First-principles data

r²SCAN gives BaZr<sub>2</sub>IrTe<sub>6</sub> (No. 12) a cell volume per atom of 34 Å³ per atom. r2SCAN+rVV10 gives BaAc<sub>5</sub>Sb<sub>2</sub>Te<sub>4</sub> (No. 123) a cell volume per atom of 38 Å³ per atom. r²SCAN gives Cu<sub>2</sub>WO<sub>4</sub> (No. 5) a cell volume per atom of 13 Å³ per atom. In experiments on Cu2WO4 (P1), the volume is 12.58 Å³/atom (diffraction). HSE06 predicts that CrTe<sub>7</sub>O<sub>16</sub> (No. 1) has a calculated energy gap of 2.8 eV. HSE06 gives RbLa<sub>3</sub>Hf<sub>4</sub>Ta<sub>2</sub>Te<sub>2</sub>O<sub>24</sub> (No. 147) a calculated minimum vertical gap between the valence and conduction bands of 5.04 eV. HSE06 predicts that Sc<sub>2</sub>GeO<sub>5</sub> (No. 62) has a calculated minimum vertical gap between the valence and conduction bands of 5.34 eV, a calculated band gap in the presence of spin-orbit coupling of 5.32 eV, a mass density of 4.69 g/cc and a decomposition energy ΔE<sub>d</sub> (compound minus competing phases) of 73 meV atom⁻¹. r2SCAN+rVV10 predicts that RbAg2NbS4 (I222) has a bulk modulus B<sub>0</sub> of 28 GPa. r²SCAN gives BaAl<sub>4</sub> (No. 74) a cell volume per atom of 24 Å³ per atom. r²SCAN predicts that a (001)-oriented surface of TiV<sub>5</sub>W<sub>3</sub>Ag (No. 129) has a surface energy γ of 1.1 J/m^2. r²SCAN gives LiSn<sub>4</sub>Se<sub>8</sub> (No. 216) a mass density of 5.42 g/cc, a decomposition energy ΔE<sub>d</sub> (compound minus competing phases) of 13 meV atom⁻¹, a cohesive energy per atom of 3.22 eV/atom and a total DOS at the Fermi energy of 0.21 per eV per atom. the study of a defect (r2SCAN, against HSE06's band edges, with one trapped carrier's self-interaction removed) gives a H interstitial in Rb<sub>2</sub>Pd<sub>3</sub>S<sub>4</sub> (No. 69) a defect formation enthalpy at mid-gap E<sub>F</sub> under the growth conditions most favourable to the defect of 1.62 eV. r2SCAN+rVV10 gives TlTaF<sub>8</sub> (No. 2) a bulk modulus B<sub>0</sub> of 24 GPa. HSE06+D3 gives Bi<sub>6</sub>Cu<sub>2</sub>ThO<sub>8</sub>Br<sub>8</sub> (No. 139) a magnetic moment of 0.0 Bohr magnetons per atom. r²SCAN gives a (11-20)-oriented surface of LiNbO3-type ZnSnO<sub>3</sub> an IP of 7.2 eV. r²SCAN predicts that ZrFeSb (F-43m) has a ΔE<sub>f</sub> of -0.4 eV/atom. r²SCAN predicts that the (100) surface of Hf4AsN4Te (P2/c) has a surface energy γ of 0.7 J/m^2.